Crystal  Space group  System  observed  Method  Remark  Electron effective mass m* [m_0]
cubic antiperovskite potassium auride oxide  -  -  -  WC  -  0.35
B1 sodium bromide  -  -  -  rSCAN  -  0.33
B3 zinc(II) oxide  -  +2.4% uniaxial strain along [110]  unstrained ZnO (P63mc): electron mass = 0.3 m_e  PBE+D3(BJ)  -  0.12
hexagonal lanthanum oxysulphide  P-3m1  +2.4% biaxial strain in the (0001) plane, other dimensions held  -  DFT-LDA  doubtful  0.99